DFT (r2SCAN) gives Ga<sub>2</sub>O<sub>6</sub>Sr<sub>3</sub> (space group P2<sub>1</sub>/c) a V/N of 16.3 Å³ per atom.

DFT (r2SCAN) predicts that DyMnOs (space group Imma) has a theoretical density of 12.61 g/cc, a ΔE vs. competing phases of -46 meV/atom and a total DOS at the Fermi energy of 0.66 per eV per atom.

the study of a defect in DD-RSH-CAM (with r²SCAN+rVV10's lattice and size correction) gives a nickel interstitial in orthorhombic silicon diarsenide a DD-RSH-CAM depth of the defect's deepest level from the nearer band edge of 0.33 eV.

HSE06 with spin-orbit coupling where it matters, averaged at 300 K, over all directions predicts that CaBe2N2 (space group I4/mcm) has a HSE06 mean hole effective mass m<sub>h</sub>* of 2.29 m_0.

the study of a defect (r²SCAN, against HSE06's band edges) predicts that germanium at the tellurium position in Ag<sub>2</sub>CdS<sub>3</sub>SiTe (space group Cm) has a defect formation energy (DFE) with E<sub>F</sub> at the center of the band gap, under defect-favoring growth conditions of 1.55 eV.

r²SCAN+rVV10 predicts that InSn<sub>4</sub>Te<sub>5</sub> (space group R-3m) has a V/N of 31.2 Å³ per atom.

DFT (r2SCAN) gives interstitial H in Sc4C3 (space group I-43d) (remark: may include the filling of a band) a binding energy E<sub>b</sub> of one inserted H atom of -0.91 eV.

OFR2 predicts that Ni<sub>7</sub>Ru (space group Fm-3m) has a theoretical density of 9.79 g/cc and a total DOS at the Fermi energy of 1.55 per eV per atom.

G0W0 with spin-orbit coupling predicts that O<sub>48</sub>SnW<sub>12</sub>Zn<sub>11</sub> (space group C2) has a calculated bandgap of 2.12 eV.

DFT (r2SCAN) gives weberite-type O<sub>7</sub>Sm<sub>3</sub>Ta (space group C222<sub>1</sub>) a high-frequency dielectric constant ε<sub>∞</sub> (r2SCAN) of 4.31.

r²SCAN+rVV10 gives BiSbTe (space group Pnma) a theoretical density of 7.67 g/cc, a ΔE vs. competing phases of 64 meV/atom and an E<sub>coh</sub> of 2.70 eV per atom.

Experiment gives Mn2Ti (P63/mmc) a Young's modulus of 217 GPa (micro-indentation at room temperature). DFT (r2SCAN) gives C14 Mn<sub>2</sub>Ti a shear modulus G of 93 GPa and an elastic modulus of 206 GPa.

DFT (r2SCAN) predicts that the (0001) face of BCeCo<sub>4</sub> (space group P6/mmm) has a surface energy per unit area of 2.01 J/m^2.

DFT (r2SCAN) predicts that the (0001) face of Bi<sub>6</sub>O<sub>8</sub>S (space group R-3) has a surface energy per unit area of 0.23 J/m^2.

DFT (r2SCAN) gives F<sub>2</sub>Fe<sub>2</sub>OSe<sub>2</sub>Sr<sub>2</sub> (space group I4/mmm) a theoretical density of 5.34 g/cc and a ΔE vs. competing phases of 26 meV/atom.

DFT (r2SCAN) gives the (101) surface of Na2ZnV2O7 (space group P-421m) a surface energy per unit area of 0.42 J/m^2.